DFT results

* Sr5V3Cr2O15 (space group P-3m1, #164): PBE+U magnetization M 0.0 μ_B/atom
* Cd3Hg3Zn2Se8 (space group Cmm2, #35), +2.4% biaxial strain in the (001) plane: r2SCAN meta-GGA (remark: without LO-TO splitting) highest phonon wavenumber at q = 0 (without LO–TO splitting) 199 cm-1
* In3GaSe4 (space group P3m1, #156), +2% uniaxial strain along [11-20]: PBE+D3(BJ) (remark: doubtful: the gap is so narrow that the bands may be inverted) hole eff. mass (directional harmonic avg.) 0.089 m₀
* rock-salt InN, at 10 GPa: DFT-LDA mean atomic volume 12 Å³ per atom; vs expt.: InN (P63mc) at ambient pressure: volume 15.39 Å³/atom (diffraction)
* InGaAsSb (space group Pmm2, #25), -2.25% uniaxial strain along [010]: DFT (PBEsol) mean atomic volume 28 Å³ per atom
* TiPO3, two-dimensional crystal: DFT-LDA electron work function 5.1 eV
* Pb2SnO3 (space group P2_1/m, #11), -3.6% uniaxial strain along [100]: GLLB-SC calculated bandgap 1.2 eV
* BaSrZrTiO6 (space group Pmmm, #47): DFT (PBE) average electron effective mass 0.64 m₀